Q: What does r2SCAN+D3(BJ)-ATM give for body-centered tetragonal ZnO?
A: The volume per atom is 12 Å³/atom.
Measurements on ZnO (P63mc) find a volume of 11.80 Å³/atom (diffraction).

Q: What does PET-OMat-S (machine-learned potential) give for TaPt intermetallic (space group No. 129) (biaxially strained by -1.5% in the (100) plane)?
A: The volume per atom is 17 Å³/atom.

Q: What does PET-MAD-S 1.6 (machine-learned potential) give for Mg4CuGa (space group I422) (+3% biaxial strain in the (100) plane)?
A: The volume per atom is 19 Å³/atom.

Q: What does HISS give for VPd7 (space group I4/mmm) (+2% uniaxial strain along [110])?
A: The volume per atom is 15 Å³/atom.

Q: What does PBEsol give for Ge$_8$SiC (space group No. 44) (biaxially strained by -2.4% in the (001) plane)?
A: The volume per atom is 19 Å³/atom.

Q: What does N12 give for SrMg$_2$H$_6$ (strontium magnesium hydride) (space group No. 123) (at a pressure of 16 GPa)?
A: The volume per atom is 10 Å³/atom.

Task: estimate the r2SCAN+rVV10 result for SnHfSi2O8 (space group Cmmm).
Answer: volume per atom 10 Å³/atom

Q: What does PET-OMat-S (machine-learned potential) give for Hf4Ta2Nb2SiGe3 (space group C2)?
A: The volume per atom is 18 Å³/atom.

Q: What does PBEsol give for RuPd$_3$ intermetallic (space group No. 221)?
A: The volume per atom is 14 Å³/atom.

Q: What does TM give for B2 RuZr (space group Pm-3m)?
A: The volume per atom is 17 Å³/atom.
Experimentally, it has a volume of 17.16 Å³/atom (diffraction).

Q: What does SevenNet-0 (machine-learned potential) give for TaNbW$_2$C$_2$ (tantalum niobium tungsten carbide) (space group No. 6)?
A: The volume per atom is 13 Å³/atom.

Task: estimate the r²SCAN result for NiAs-type RhBi (space group P63/mmc).
Answer: volume per atom 21 Å³/atom
When RhBi (P63/mmc) is measured, the volume is 20.55 Å³/atom (diffraction).

Q: What does r²SCAN give for Ba2In2O5 (space group Ima2) (+1.2% uniaxial strain along [100])?
A: The volume per atom is 17 Å³/atom.
In experiments on unstrained Ba2In2O5 (Ima2), the volume is 16.97 Å³/atom (diffraction).

Task: estimate the vdW-DF3-opt1 result for AlB$_3$N$_4$ (space group No. 115) (-1.5% uniaxial strain parallel to [110]).
Answer: volume per atom 7 Å³/atom

Task: estimate the PBEsol+D3(BJ) result for Ba$_2$AgCuBi$_2$ intermetallic (space group No. 187).
Answer: volume per atom 29 Å³/atom

Q: What does PET-OMat-S (machine-learned potential) give for Ba$_2$Ru$_2$RhAuB$_4$ (space group No. 21)?
A: The volume per atom is 18 Å³/atom.

Task: estimate the PBEsol result for CdZn$_3$S$_4$ (cadmium zinc sulfide) (space group No. 160).
Answer: volume per atom 21 Å³/atom

Task: estimate the MACE-MPA-0 (machine-learned potential) result for Rh$_2$PdAl intermetallic (space group No. 123).
Answer: volume per atom 14 Å³/atom

Q: What does LDA give for Cd$_5$S$_4$Se (space group No. 160) (at a pressure of 4 GPa)?
A: The volume per atom is 24 Å³/atom.

Task: estimate the r²SCAN result for Ga$_2$AlN$_3$ (gallium aluminum nitride) (space group No. 156) (at a pressure of 5 GPa).
Answer: volume per atom 11 Å³/atom

Task: estimate the HSE06 result for V2Au (space group C2/m) (-2.4% uniaxial strain along [001]).
Answer: volume per atom 14 Å³/atom

Task: estimate the SevenNet-0 (machine-learned potential) result for zinc-blende AlP (space group No. 216) (biaxially strained by -1% in the (110) plane).
Answer: volume per atom 21 Å³/atom

Q: What does r²SCAN give for Ga$_2$AlBP$_4$ (space group No. 121)?
A: The volume per atom is 18 Å³/atom.

Task: estimate the r²SCAN result for CaV$_2$O$_6$ (calcium vanadium oxide) (space group No. 12) (remark: doubtful: two programs disagree under PBEsol).
Answer: volume per atom 14 Å³/atom